Calculated properties

r2SCAN gives Fe13Ir3 in P4/mmm an elongation of the equilibrium crystal habit of 1.004, a flatness of the crystal's equilibrium form of 1, an average surface energy of the equilibrium crystal shape of 2.62 J m⁻², an energy of formation of a 5 nm nanocrystal of 0.118 eV/atom and a particle sphericity from the Wulff construction of 0.98.

RPBE predicts that a (1 1 3)-oriented Ga8RhSc2 surface in P4/mmm (remark: on (113), next to Ga and Sc) has a final-state energy EFS for N2 dissociation (adjacent fragments, RPBE) of -0.16 eV.

r2SCAN gives a (01-12)-oriented Ga15Mg2Sr2 surface in R-3m a surface energy of 0.5 J m⁻².

r2SCAN gives GaLa3Se6 in Cmc2_1 a modulus of rigidity (G) of 21 GPa and a Young's modulus of 55 GPa.

r2SCAN predicts that the point defect Se_i in AlHf4N3 in P6_3/mmc has a ΔV_rel(Se_i) of 10.1 Å3 and a change in total magnetic moment of the cell on adding one Se atom of 0.00 μB.

r²SCAN+rVV10 predicts that a (0 0 1)-oriented Nb5Se2 surface in I4/mmm has a surface energy of 0.3 J m⁻².

r2SCAN gives BaGe6 in Cmcm an atomic volume of 23 Å3/atom. In the lab, BaGe6 (Cmcm) shows a volume of 22.73 Å³/atom (293 K, diffraction).

RPBE predicts that a (1 1 0)-oriented In3PTe3 surface in Pmn2_1 (remark: relaxed again to a volume 11% larger than its try's) has an energy of hydrogen adsorption with the revised Perdew–Burke–Ernzerhof (RPBE) functional of 0.32 eV.

r2SCAN gives CaH4Rb2 in I4/mmm a r2SCAN-calculated ε_inf of 2.79.

r²SCAN+rVV10 predicts that stannite-type Cu2S4SnZn has a formation enthalpy of -0.6 eV/atom. Experimentally, Cu2S4SnZn (I-4) has a formation enthalpy of -468 kJ/mol (at 298 K, by reaction calorimetry from simple sulphides).

r²SCAN+D4 predicts that AuI4Li in P2_1/c has a bulk modulus B of 15 GPa.

r2SCAN predicts that Al2Hg3Se6 in C2 has a calculated density of 6.31 g/cm3, an E_hull (compound itself excluded from the hull) of 13 meV atom⁻¹ and an E_coh of 2.77 eV/atom.

r²SCAN+rVV10 predicts that the point defect v_Se^0 in AsInSe in Pm has a ΔM_tot per vacancy of 0.00 μB.

r²SCAN+rVV10 predicts that Sc2BiSe in R-3m has an elongation of the equilibrium crystal habit of 1.02, a flatness of the crystal's equilibrium form of 1, a percentage of total facet area from the dominant form in the equilibrium morphology of 100 %, an average surface energy of the equilibrium crystal shape of 0.617 J m⁻², an energy of formation of a 5 nm nanocrystal of -1.182 eV/atom and a particle sphericity from the Wulff construction of 0.81.

r2SCAN gives ordered Ba0.875Sr0.125Ga4O7 in C2 an atomic volume of 15 Å3/atom.

r2SCAN gives epsilon-NNi3 a modulus of rigidity (G) of 80 GPa and a Young's modulus of 213 GPa.

r²SCAN+U predicts that CuLi3O3 in P4_2/mnm has a formation enthalpy of -1.6 eV/atom.

r2SCAN predicts that CaCu4Si4Y in P4/mmm has a net spin moment of 0.0 Bohr magnetons per atom.

r2SCAN predicts that In3Li2O8Sb in R-3m has a formation enthalpy of -1.9 eV/atom.

r2SCAN predicts that Au2InTh2 in P4/mbm has a modulus of rigidity (G) of 30 GPa and a Young's modulus of 82 GPa.

r²SCAN+rVV10 gives a (1 0 2)-oriented BiLiNd surface in Pnma (remark: perhaps lowered by a distortion) a surface energy of 0.8 J m⁻².

r2SCAN predicts that a (1 1 0)-oriented IrOSc3 surface in Cmcm has a surface energy of 1.4 J m⁻².

r²SCAN+rVV10 gives the point defect v_Zn^0 in Ag3Ca3Zn8 in Immm (Zn-rich) a defect formation energy of 0.9 eV.

r2SCAN predicts that Mn3NiZr2 in R-3m has a modulus of rigidity (G) of 82 GPa and a Young's modulus of 198 GPa.

a calculation of effective masses (r²SCAN on HSE06's structure, without spin-orbit coupling) predicts that K3CuS2 in R-3c has an energy separation between the highest and second-highest valence bands at the VBM k-point of 0.04 eV.

r2SCAN predicts that Ti2NbAlB8 in P6/mmm has a bulk modulus B of 245 GPa.

r2SCAN predicts that Bi2CdHf2 in I4/mmm has a formation enthalpy of -0.1 eV/atom.

r2SCAN predicts that Se8TaZr3 in R-3m has a calculated density of 5.71 g/cm3, an E_hull (compound itself excluded from the hull) of 35 meV atom⁻¹, an E_coh of 5.15 eV/atom and an electronic DOS g(EF) of 0.39 per eV per atom.

r²SCAN+DMFT at 600 K with a fixed double counting gives Heusler AlCo2Zr (double counting: fixed, kelvin: 600) a DMFT magnetic-ion character of the band-edge states (lesser of the two edge values, 0 if there is no gap or a broad band defines it) of 0.00 %.

r2SCAN gives YRhSn in P-62m a formation enthalpy of -1.0 eV/atom.

r²SCAN+rVV10 predicts that ZnInGeAs3 in I-42d has a formation enthalpy of -0.2 eV/atom.

PBEsol predicts that Sc5Ru4Au in P4/mmm has an atomic volume of 16 Å3/atom.